| Compound | Symmetry | System | Functional | Remark | Result | measured |
|---|---|---|---|---|---|---|
| La2OTe2 | Ibam | - | HSE06 | - | mass density 6.474 g cm⁻³; mean nearest-neighbour distance 2.759 angstrom; lattice parameter a 6.894 angstrom; b 12.96 angstrom; unit-cell parameter c 6.304 angstrom; mean Te-site bond distance (CN = 7) 3.354 angstrom | - |
| Ba2SrMn2O8 | R-3m, No. 166 | - | HISS | - | hole effective mass (harmonic mean over directions) 3.632 m_0; VRH shear modulus G 35.44 GPa; VRH Young's modulus 93.15 GPa; elastic stiffness coefficient c11 120.7 GPa; elastic stiffness coefficient c12 59.67 GPa; elastic stiffness coefficient c13 57.71 GPa | - |
| Mn3ReGa4Si4 | I4mm, No. 107 | - | PET-OMat-S (machine-learned potential) | - | heat of formation -0.26 eV/atom | - |
| KNaH4N2 | Pm, No. 6 | - | HSE06 | doubtful: it includes the strain energy of another functional's geometry | E_mix (ref. KH2N and NaH2N, both P21/m) 19.94 meV atom⁻¹ | - |
| Cs2FeF5 | P4/mmm, No. 123 | - | MACE-MPA-0+D3(BJ) (machine-learned potential) | - | bulk modulus 22 GPa | - |
| CsInH4 | F-43m, No. 216 | - | r2SCAN | - | heat of formation -0.12 eV/atom | - |
| SnGe4SSe4 | R3m | - | r2SCAN | - | volume per atom 24.2 Å³ per atom | - |
| Ba4SbAs | Cmcm | - | SevenNet-l3i5 (machine-learned potential) | - | heat of formation -0.88 eV/atom | - |
| HfCoNiSi2 | I-4m2, No. 119 | - | GAM | - | isotropic aggregate VS 3.571 km/s; elastic Debye temperature θD 505.4 K | - |
| GeBi4Te7 | P-3m1, No. 164 | -3% equibiaxial strain in (0001) | GFN1-xTB (tight binding) | without LO-TO splitting | top zone-centre optical mode 203 cm^-1 | - |
| BaAg2SnS2Se2 | C2, No. 5 | - | r2SCAN | without LO-TO splitting | top zone-centre optical mode 339 cm^-1 | - |
| SrGe5Te6 | C2/m | - | r2SCAN | doubtful | effective mass of electrons 0.13 m_0 | - |
| SrCd2PtPb | I4mm, No. 107 | - | MACE-MPA-0 (machine-learned potential) | - | elastic stiffness coefficient c44 20.96 GPa; polycrystalline Poisson's ratio ν (Hill average) 0.342 | - |
| V4TiC4 | I4/m, No. 87 | - | GFN1-xTB (tight binding) | without LO-TO splitting | top zone-centre optical mode 542 cm^-1 | - |
| GeSc2S4 | R3m, No. 160 | - | optB88-vdW | doubtful: the gap is so narrow that the bands may be inverted | hole effective mass (harmonic mean over directions) 1.047 m_0 | - |
| In3Ga2P5 | Imm2 | - | r2SCAN | - | wavenumber of the lowest-lying optical phonon at the Brillouin zone centre (negative if imaginary) 62.25 cm^-1; average κL at 300 K 38.19 W/m-K; orientation-averaged phonon thermal conductivity at 300 K for isotopically pure material 39.04 W/m-K | - |
| 3R-NbSe2 | - | -0.5% equibiaxial strain in (0001) | PBEsol+DMFT | - | long-time d-shell moment in the paramagnet (maximum over sites) 0.269 Bohr magnetons; maximum instantaneous local moment of a d shell 1.712 Bohr magnetons; quasiparticle mass enhancement 1/Z 1.193 | - |
| Sr2As2O2TeSe2 | C2/m | - | r2SCAN+D3(BJ) | doubtful | mean electronic dielectric constant ε∞ 12.59; polarization-averaged long-wavelength refractive index 3.548 | - |
| delta1-MoN | - | - | PET-OMAD-S (machine-learned potential) | - | bulk modulus 326 GPa | MoN (P63mc): bulk modulus = 345 GPa (powder, synchrotron X-ray diffraction in a diamond anvil cell) |
| YZr2N3 | P-3m1, No. 164 | - | rev-vdW-DF2 | - | N(E) within ~0.2 eV of EF 0.273 states/eV per atom | - |
| Mg2SiO4 | P-3m1, No. 164 | +2% equibiaxial strain in (0001) | HSE06 | - | theoretical energy gap 6.45 eV | unstrained Mg2SiO4 (forsterite, Pnma): optical gap = 7.5 eV (single crystal, onset of absorption, possibly excitonic, band gap may be higher, optical transmission) |
| antiperovskite Y3AlC | - | - | PBEsol | - | longitudinal wave velocity of the polycrystalline aggregate 6.168 km/s; isotropic aggregate VS 3.826 km/s; elastic Debye temperature θD 443.9 K | - |
| Pt2Ge | I4/mmm, No. 139 | - | TASK | - | N(E) within ~0.2 eV of EF 0.236 states/eV per atom; average Fermi velocity 11.71 10⁵ m/s | - |
| NiCuTe | F-43m, No. 216 | - | optB86b-vdW | - | theoretical energy gap 0.00 eV | - |